Calculated properties

Compound & Space group & Case & Theory & Remark & Calculated E$_g$ [eV] & expt. \\
\hline
Ge$_3$Si$_3$Sb$_8$ & No. 6 & - & PBE+D3 & - & 0.00 & - \\
Ge$_4$STe$_3$ & No. 6 & +2% uniaxial strain along [001] & HSE06 & doubtful: the step to a band edge, which was taken from another method's bands, may not hold here & 0.61 & - \\
Pb$_4$C$_3$Ge & No. 25 & - & SCAN & - & 0.00 & - \\
diamond cubic Si & Fd-3m & - & PBEsol & - & 0.47 & band gap = 1.09 eV (300 K, thermal gap) \\
K3Sb & P63/mmc & - & PBE0@PBE & - & 1.63 & band gap = 1.1 eV (α) \\
Pb$_2$SSe & No. 31 & on the lattice of Sn2SSe & r²SCAN & - & 0.00 & unstrained PbS0.5Se0.5 (alloy, Fm-3m): band gap = 0.33 eV (300 K) \\
Rh$_3$Si$_2$Se$_2$ & No. 166 & - & r²SCAN & - & 0.00 & - \\
SnZnSSe & No. 187 & at 4 GPa & HSE06@PBE & - & 0.65 & - \\
gamma-GaSe & R3m & - & HSE06@PBE & - & 1.40 & band gap = 2.1 eV (Photoluminescence) \\
HgCdSeTe & No. 160 & - & HSE03 & - & 0.00 & - \\
rock-salt LaN & - & +4.5% shear strain between [110] and [001] & WC & - & 0.00 & - \\
Sn$_2$GeSi$_7$ & No. 8 & -1% biaxial strain in the (010) plane & PBEsol & - & 0.29 & - \\